DFT results

NbW3Se5Te3 [Cm], neutral Se vacancy (site 1 of 5), 24-atom cell, from the pure elements by HSE06 (remark: doubtful: it includes the strain energy of another functional's geometry) → defect formation enthalpy ΔHf 3.36 eV
orthorhombic Pt₅Co [Cmmm, No. 65] by MACE-MPA-0 (machine-learned potential) → V/N 15.0 Å^3/atom
AgTlSnF6 [P312], neutral Li interstitial, 27-atom cell by r2SCAN → total magnetization of the cell 1 Bohr magnetons, max. atomic spin moment ms 0.186 Bohr magnetons
Al2PAs [I-42d] by PBEsol (remark: without LO-TO splitting) → highest Γ-point phonon frequency 423 cm^-1
Pb5SnS4Se2 [P-3m1], (10-10) surface, 3.6 Å film by PET-OMat-S (machine-learned potential) → surface energy per unit area 0.39 J m⁻²
orthorhombic WSrO₃ [Imma, No. 74] by PBEsol → E_f -2.46 eV/atom
Pu2Zn3Pd [R-3m] by PBEsol (remark: not the ground state) → magnetic moment 1.87 μB/atom
monoclinic Al₅P₂As₂Sb (0 1 0) [Cm, No. 8], 4.0 Å thick layer by HSE12s → IP 6.14 eV
triclinic GaInTeS₅ [P1, No. 1] by PBEsol (remark: doubtful: it relaxed to a cell whose proportions differ from the given one's by over 8%) → V/N 26.2 Å^3/atom
Sn3Si4Ge7 [Imm2], Pb substituting for Si (site 4 of 4), 1 in 8 by HSE06 → energy of substitution 0.58 eV
orthorhombic Bi₃Ni₄Hf₄Sb [Fmm2, No. 42] by rVV10 → V/N 22.4 Å^3/atom
trigonal Ni₃Pt₂Co (101̄0) [P3̄m1, No. 164], 4.6 Å thick layer by SevenNet-0 (machine-learned potential) → surface energy per unit area 1.78 J m⁻²
orthorhombic MnBa₂S₃ [Pnma, No. 62], neutral Ba vacancy (10-fold site), relative to the pure elements, supercell of 48 atoms by PBEsol (remark: not the ground state) → defect formation enthalpy ΔHf 5.24 eV
orthorhombic Mg₂SSe (0 1 0) [Pmmn, No. 59], 21.3 Å thick layer by optB86b-vdW → calculated direct band gap 2.232 eV
monoclinic PbSnLa₄O₁₀ [P2/m, No. 10] by evGW0@r2SCAN → calculated VBM–CBM gap 2.56 eV
orthorhombic CeSr₂O₄ (1 0 0) [Pbam, No. 55], 9.1 Å thick layer by HSE06 → electron affinity 2.64 eV
hexagonal Cu₂CeMg [P6₃/mmc, No. 194] by MACE-MPA-0 (machine-learned potential) → E_f -0.12 eV/atom
triclinic Ge₈S₃SeTe₄ [P1, No. 1], neutral Te vacancy (site 3 of 4), relative to the pure elements, supercell of 32 atoms by PET-MAD-S 1.6 (machine-learned potential) (remark: doubtful: it relaxed to a cell whose proportions differ from the given one's by over 8%) → defect formation enthalpy ΔHf 1.68 eV
tetragonal TiZr₃N₄ [I4/mmm, No. 139], O atom occupying a N lattice site (next to 1 Ti and 5 Zr), 1/16 substitution by SevenNet-l3i5 (machine-learned potential) → energy of substitution -1.51 eV
monoclinic Sn₂CuCoAgNi₃ [Pm, No. 6] by PBEsol → calculated VBM–CBM gap 0.00 eV
IrCu3 [R-3m], (11-20) surface, 7.8 Å film by HSE06 → calculated VBM–CBM gap 0.00 eV
tetragonal AlGaZr₄ [P4/mcc, No. 124], Sn atom occupying a Ga lattice site, 1/4 substitution by PET-MAD-S 1.6 (machine-learned potential) → energy of substitution 0.16 eV
tetragonal Au₂SrBa₄O₈ [I4/mmm, No. 139] by r2SCAN → E_f -2.14 eV/atom
orthorhombic WBa₂O₅ [Pnma, No. 62], Mo atom occupying a W lattice site, 1/4 substitution by PBEsol → energy of substitution 0.94 eV
tetragonal Si₄CGe₃ [P4̄m2, No. 115], Sn atom occupying a Ge lattice site (site 1 of 2), 1/12 substitution by r2SCAN → electronic DOS in a window of about ±0.4 eV centered on the Fermi energy 0.082 states/eV per atom
orthorhombic CuYO₃ (0 1 0) [Pbcm, No. 57], 6.1 Å thick layer by PBEsol → IP 5.44 eV
triclinic Sn₂CuAu [P1, No. 1] by HSE06 → electronic DOS in a window of about ±0.4 eV centered on the Fermi energy 0.323 states/eV per atom
2H-Au (112̄0), 7.2 Å thick layer by PBEsol (remark: doubtful: the k-mesh, or the interpolation on it, may be too coarse) → workfunction 5.09 eV [measured: Au (fcc, Fm-3m): work function = 5.26 eV (He I UPS)]
orthorhombic Cr₁₆Si₂Al₉ [Imm2, No. 44], middle dopant pair by HSE06 → electronic DOS in a window of about ±0.4 eV centered on the Fermi energy 0.441 states/eV per atom
monoclinic PtIrGe₂ (0 0 1) [P2₁/m, No. 11], 6.2 Å thick layer by r2SCAN+SOC → calculated VBM–CBM gap 0.00 eV
tetragonal Zr₂N₂O [I4/mmm, No. 139], neutral N vacancy, relative to the pure elements, supercell of 25 atoms by PBEsol → defect formation enthalpy ΔHf 3.74 eV
monoclinic SnGe₂SiSe₈ [P2, No. 3], Sb atom occupying a Se lattice site (next to 1 Si and 1 Sn), 1/16 substitution by HSE06 → energy of substitution 1.63 eV